With r2SCAN+U, we obtain for ThFeRa<sub>2</sub>O<sub>6</sub> (space group Fm-3m) a volume of 16 Å³ per atom.

With r2SCAN+rVV10, we obtain for UY<sub>2</sub>Cs<sub>2</sub>Te<sub>6</sub> (space group C2/m) a volume of 42 Å³ per atom.

With r²SCAN, we obtain for Ga<sub>2</sub>InGe (space group R-3m) a volume of 21 Å³ per atom.

Calculations on Rh<sub>4</sub>ZrLa<sub>2</sub>Sb<sub>3</sub> (space group P-4m2) with r²SCAN yield a volume of 22 Å³ per atom.

With r²SCAN, we obtain for BaMg6Au4 (space group P-6m2) a volume of 22 Å³ per atom.

With r2SCAN+rVV10, we obtain for Tl<sub>3</sub>LiK<sub>2</sub>Cl<sub>6</sub> (space group C2/m) a volume of 28 Å³ per atom.

Calculations on SnMn<sub>5</sub>O<sub>12</sub> (space group C2/m) with r2SCAN+U+rVV10 yield a volume of 11 Å³ per atom.

With r²SCAN, we obtain for Ca5Au2Cd (space group I4/mcm) a volume of 29 Å³ per atom.

With r2SCAN+rVV10, we obtain for PaSr<sub>2</sub>CsS<sub>5</sub> (space group Immm) a volume of 31 Å³ per atom.

Calculations on SnPu<sub>2</sub>Rb<sub>2</sub>Se<sub>6</sub> (space group C2/m) with r2SCAN+rVV10 yield a volume of 33 Å³ per atom.

With r2SCAN+rVV10, we obtain for KSr2ScCl8 (space group P2/m) a volume of 30 Å³ per atom.

With r²SCAN, we obtain for monoclinic Ba$_{2}$O$_{6}$RhSr (space group C2/m) a volume of 16 Å³ per atom.

When AuRbCl4 (C2/c) is measured, the volume is 29.33 Å³/atom (diffraction). With r2SCAN+rVV10, we obtain for AuRbCl<sub>4</sub> (space group C2/c) a volume of 28 Å³ per atom.

Calculations on BiLi<sub>3</sub>Br<sub>6</sub> (space group C2) with r2SCAN+rVV10 yield a volume of 26 Å³ per atom.

With r²SCAN, we obtain for Mg2Ni2Ge (space group Immm) a volume of 15 Å³ per atom.

Calculations on ZnMoF5 (space group P21/c) with r2SCAN+U yield a volume of 14 Å³ per atom.

Calculations on Pd<sub>3</sub>LaGe (space group Cmcm) with r²SCAN yield a volume of 19 Å³ per atom.

Calculations on SrAsH (space group R3m) with r²SCAN yield a volume of 22 Å³ per atom.

Calculations on FePd3Cu2 (space group Cmmm) with r²SCAN yield a volume of 13 Å³ per atom.

Calculations on LaPaS3 (space group Pnma) with r²SCAN yield a volume of 24 Å³ per atom.

With r²SCAN, we obtain for Zr2Cu2GeSiAs2 (space group P-4m2) a volume of 16 Å³ per atom.

Calculations on Mn<sub>4</sub>MoTi<sub>5</sub> (space group P4/mmm) with r²SCAN yield a volume of 15 Å³ per atom.

Calculations on MgB2S4O16 (space group C2/c) with r²SCAN yield a volume of 12 Å³ per atom.

With r2SCAN+rVV10, we obtain for CuSr<sub>2</sub>Cl<sub>6</sub> (space group P2<sub>1</sub>/c) a volume of 24 Å³ per atom.

With r²SCAN, we obtain for Au<sub>2</sub>Pd<sub>4</sub>Y (space group I4/mmm) a volume of 18 Å³ per atom.

Measurements on Ni21Ce2B6 (Fm-3m) find a volume of 10.50 Å³/atom (diffraction). With r²SCAN, we obtain for Ni<sub>21</sub>Ce<sub>2</sub>B<sub>6</sub> (space group Fm-3m) a volume of 10 Å³ per atom.

When CaMn2O4 (Pbcm) is measured, the volume is 10.82 Å³/atom (20 K, diffraction). With r2SCAN+U, we obtain for CaMn2O4 (space group Pnma) a volume of 11 Å³ per atom.

With r²SCAN, we obtain for CoV<sub>3</sub>Ta<sub>2</sub> (space group R-3m) a volume of 14 Å³ per atom.

Calculations on Pd<sub>4</sub>B (space group I4<sub>1</sub>/amd) with r²SCAN yield a volume of 14 Å³ per atom.

Calculations on Pd<sub>2</sub>Ni<sub>2</sub>Ti<sub>2</sub>ZrAs<sub>4</sub> (space group Pm) with r²SCAN yield a volume of 16 Å³ per atom.

With r²SCAN, we obtain for YLa (space group Pmmn) a volume of 36 Å³ per atom.

Calculations on ScMg2Ru (space group Immm) with r²SCAN yield a volume of 18 Å³ per atom.